1. tetragonal O₃PbTi, under an applied pressure of 12 GPa: PBEsol (remark: doubtful) lattice parameter c 3.884 Å, relative volume variation -8.966 %; vs lab value: O3PbTi (tetragonal perovskite, P4mm) at ambient pressure: a = 3.902, c = 4.156 Å (single crystal, 298 K, neutron diffraction)
2. Ba₂ClCuO₂ (space group #166), uniaxially strained by +1.5% along [0001]: PBEsol lattice parameter c 28.54 Å, density 4.605 g/cm^3, average nearest-neighbor distance 2.294 Å, shortest Cl nearest-neighbour distance 3.306 Å, distance from Cl to its farthest first-shell neighbor 3.306 Å, average transverse strain -0.443 %; vs lab value: unstrained Ba2ClCuO2 (R-3m): a = 4.264, c = 28.57 Å (diffraction)
3. Ga2AlAs3 (space group I-4m2), +0.75% uniaxial strain along [100]: PBEsol lattice parameter c 16.96 Å, density 4.688 g/cm^3, average nearest-neighbor distance 2.463 Å, shortest Al nearest-neighbour distance 2.459 Å, distance from Al to its farthest first-shell neighbor 2.464 Å, average transverse strain -0.187 %
4. Al₂As₃B (space group #119): PBEsol (remark: doubtful) lattice parameter c 16.65 Å